DFT results

HgAsP [I212121] by PBEsol+D3 → theoretical band gap 0.0 eV
NdCuPb [P63/mmc] by SevenNet-0 (machine-learned potential) (remark: not the ground state; without LO-TO splitting) → top optical phonon 156 cm-1
GaAsO3 [R3m] by PBEsol0+SOC → theoretical smallest direct gap 6.385 eV
HfZr2Ru4Ge4 [Immm] by GGA-PBEsol (remark: without LO-TO splitting) → top optical phonon 308 cm-1
InSbSe₂Te [P3m1] by rev-vdW-DF2 (remark: without LO-TO splitting) → top optical phonon 187 cm-1
Fe₅Co₂Pt [R3m], ε_biax = +4.5% in the (0001) plane by CHGNet 0.3.0 (machine-learned potential) → volume 13 Å³/atom
L12-ordered CoPt₃, +1% strain applied along the [001] axis by LDA+SOC → density of states within about 0.2 eV of the Fermi level 1.423 states/eV per atom, largest spin moment on one atom 1.730 μB, largest orbital moment on one atom, in size 0.056 μB; vs observed: unstrained CoPt3 (Pm-3m): ordered moment 1.64 μB (for Co, polarized neutron diffraction)
zincblende ZnTe by r²SCAN → density 5.613 g/cm³, mean distance to the nearest neighbour 2.647 Å, lattice constant a 6.112 Å, shortest distance from Zn to another atom 2.647 Å; vs observed: density 5.636 g/cm³ (cubic, single crystal, 298 K), a = 6.101 Å (powder, X-ray diffraction)
NbPd6Cu [Cmmm], Cmmm order by GGA-PBEsol → energy of formation -0.3 eV/atom
X2-Sc2SiO5 [C2/c], +1.5% biaxial strain in the (001) plane by GGA-PBEsol → volume 12 Å³/atom
Ba6MgCu [I4/mmm] by GGA-PBEsol → bulk modulus 13 GPa
CuGeF₆ [P3̄] by SevenNet-0 (machine-learned potential) → transverse speed of sound in a polycrystal 2.220 km/s, elastic Debye temperature 306.7 K